We ran rVV10 on η′-Cu6Sn5 and found that its C33 is 116 GPa, its C44 is 26.3 GPa and its C66 is 32.1 GPa.

We ran PBE+D3 on zinc aluminate spinel and found that its C33 is 282 GPa, its C44 is 139 GPa and its C66 is 139 GPa. In experiments on it, the C44 is 139 GPa (spinel, single crystal, 298 K, Brillouin scattering).

When B6O in R-3m is calculated with PBE0, the C33 is 489 GPa, the C44 is 190 GPa and the C66 is 248 GPa.

When orthorhombic bismuth sulfide is calculated with revTPSS, the C33 is 62.7 GPa, the C44 is 32.8 GPa and the C66 is 11.9 GPa.

We ran vdW-DF2 on zircon (ZrSiO4) and found that its C33 is 413 GPa, its C44 is 98.2 GPa and its C66 is 46.6 GPa. Measurements on it find a C33 of 490 GPa (zircon, single crystal, set iii of three), a C44 of 113.3 GPa (zircon) and a C66 of 48.5 GPa (zircon).

When antifluorite lithium oxide is calculated with revPBE+D3, the C33 is 223 GPa, the C44 is 75.0 GPa and the C66 is 75.0 GPa. In experiments on it, the C44 is 59 GPa (300 K, inelastic neutron scattering).

When δ-hafnium nitride is calculated with rev-vdW-DF2, the C33 is 622 GPa, the C44 is 115 GPa and the C66 is 115 GPa. As measured, it has a C44 of 150 GPa (295 K, neutron scattering).

When orthorhombic chromium arsenide is calculated with r2SCAN+D3, the C33 is 154 GPa, the C44 is 106 GPa and the C66 is 56.9 GPa.